Calculated properties

| compound | symmetry | case | theory | remark | result | expt. |
|---|---|---|---|---|---|---|
| Al2Ti2O7 | C2/c | +1.5% uniaxial strain along [001] | HSE06 | - | calculated E$_{g}$ 5.37 eV | - |
| Nb$_{3}$GaC$_{2}$ | P6$_{3}$/mmc, #194 | - | SevenNet-0 (machine-learned potential) | - | heat of formation -0.57 eV per atom | - |
| Sr2AgPd3Al4 | P-4m2 | - | HSE06 | - | calculated E$_{g}$ 0.00 eV | - |
| C$_{12}$H$_{12}$CrO$_{6}$ | R3, #146 | - | r²SCAN+D3(BJ) | without LO-TO splitting | highest phonon wavenumber at q = 0 (without LO–TO splitting) 3347 cm⁻¹ | - |
| ZnAlNSe | R3m, #160 | - | optPBE-vdW | - | c$_{44}$ 35.38 GPa; Poisson's ratio ν$_{H}$ in the Hill approximation 0.291; polycrystalline longitudinal sound velocity 5.854 km/s; polycrystalline transverse sound velocity 3.180 km/s; θ$_{D}$^el 417.8 K | - |
| SrHgGeSe4 | Ama2 | at 2 GPa | PBEsol | - | atomic volume 25.9 Å^3/atom | SrHgGeSe4 (Ama2) at ambient pressure: volume = 27.61 Å³/atom (293 K, diffraction) |
| LiScNiSi | F$\bar{4}$3m, #216 | - | PBEsol | - | c$_{44}$ 96.85 GPa; Poisson's ratio ν$_{H}$ in the Hill approximation 0.220; polycrystalline longitudinal sound velocity 7.169 km/s; polycrystalline transverse sound velocity 4.297 km/s; θ$_{D}$^el 604.0 K | - |
| La5Ag4Si | P4/mmm | - | PET-OMAD-S (machine-learned potential) | - | lowest optical-branch frequency at the BZ center (negative for an imaginary mode) 28.49 cm⁻¹ | - |
| SnPtO$_{4}$ | I4$_{1}$md, #109 | - | PBEsol | - | average electron effective mass 0.43 mₑ | - |
| HfNb2WO10 | P4 | at 10 GPa | r2SCAN | - | calculated direct gap E$_{g}$,dir 2.246 eV | - |
| MgLaPd2 | R-3m | - | PET-MAD-S 1.6 (machine-learned potential) | - | c$_{44}$ 23.46 GPa; Poisson's ratio ν$_{H}$ in the Hill approximation 0.316; polycrystalline longitudinal sound velocity 3.647 km/s; polycrystalline transverse sound velocity 1.893 km/s; θ$_{D}$^el 226.5 K | - |
| IrRhGe4 | P4/mmm | - | r2SCAN | - | electronic density of states near the Fermi level (within about 0.2 eV) 0.382 states/eV per atom | - |
| Cu$_{3}$Al$_{2}$GaSe$_{6}$ | C2, #5 | - | r²SCAN+D3(BJ) | - | atomic volume 21.1 Å^3/atom | - |
| Ga$_{2}$AlN$_{2}$Sb | Imm2, #44 | - | r2SCAN | - | atomic volume 17.9 Å^3/atom | - |
| α-N | Pa-3 | - | evGW@r²SCAN | - | calculated E$_{g}$ 15.30 eV | N2 (Pa-3): optical gap = 8.5 eV (film, 6 K, VUV absorption) |
| SrSn$_{2}$Te$_{3}$ | P$\bar{3}$m1, #164 | - | rVV10+SOC | - | calculated E$_{g}$ 0.55 eV | - |
| YInN$_{2}$ | C2/m, #12 | - | WC | doubtful: it includes the strain energy of another functional's geometry | heat of formation -1.06 eV per atom | - |
| Co$_{4}$PtFe | Pmm2, #25 | - | SevenNet-0 (machine-learned potential) | - | heat of formation -0.04 eV per atom | - |
| Ca5PdAu4 | P4/mmm | - | PET-OMAD-S (machine-learned potential) | - | atomic volume 22.4 Å^3/atom | - |
| Cu$_{2}$Cr$_{2}$O$_{7}$ | C2/m, #12 | - | SevenNet-0 (machine-learned potential) | doubtful: it relaxed to a cell whose proportions differ from the given one's by over 8% | lowest optical-branch frequency at the BZ center (negative for an imaginary mode) -304.3 cm⁻¹ | - |
| Ag$_{2}$MgSiSeTe$_{3}$ | Cm, #8 | - | PBEsol | - | polycrystalline transverse sound velocity 1.634 km/s; θ$_{D}$^el 178.7 K | - |
| PtAlIn | P4/nmm, #129 | +0.75% axial strain in the [100] direction | r2SCAN | - | calculated E$_{g}$ 0.00 eV | - |
| NbCu | P4/nmm, #129 | - | PBEsol | without LO-TO splitting | highest phonon wavenumber at q = 0 (without LO–TO splitting) 216 cm⁻¹ | - |
| D022 NbAl$_{3}$ | - | (110) biaxial strain, ε = -2% | r2SCAN | - | unit cell dimension a 3.807 Å; lattice parameter c 8.406 Å; mass per unit volume 4.741 g/cc; avg. NN distance r$_{NN}$ 2.657 Å; shortest Al–neighbor distance in the first coordination shell 2.657 Å; longest Al–neighbour distance in the first coordination sphere 2.835 Å | unstrained NbAl3 (DO22, I4/mmm): density = 4.5 g/cm³ (approximate); unstrained NbAl3 (I4/mmm): a = 3.845, c = 8.601 Å (diffraction) |
| SrAg$_{4}$Ge$_{3}$ | P4/mmm, #123 | in the SrZn$_{4}$Ge$_{3}$ lattice | r2SCAN | - | avg. NN distance r$_{NN}$ 2.629 Å; average distance from the Ag site to its 5 nearest neighbors 2.654 Å | - |
| HfTiTe$_{4}$ | P2/m, #10 | - | r²SCAN+rVV10 | - | electronic density of states near the Fermi level (within about 0.2 eV) 0.321 states/eV per atom | - |
| Co$_{3}$Ni$_{3}$Cu$_{2}$ | Pmn2$_{1}$, #31 | +2.25% shear, axes [010] and [100] | BEEF-vdW | - | calculated E$_{g}$ 0.00 eV | - |
| rhombohedral Ba$_{2}$BiSbO$_{6}$ | - | - | rMS-RPBEl | - | average electron effective mass 0.34 mₑ | - |
| AsS$_{2}$ | C2/m, #12 | - | HSE06+D3 | - | calculated E$_{g}$ 1.60 eV | - |
| NaAgC$_{2}$ | P4$_{2}$/mmc, #131 | - | r2SCAN | - | atomic volume 21.8 Å^3/atom | - |
| Al$_{3}$NiS$_{6}$ | R$\bar{3}$, #148 | in the V$_{3}$NiS$_{6}$ lattice | HSE06 | - | calculated E$_{g}$ 0.00 eV | - |
| InAl$_{7}$As$_{7}$Sb | Cm, #8 | - | PET-OMat-S (machine-learned potential) | - | heat of formation -0.40 eV per atom | - |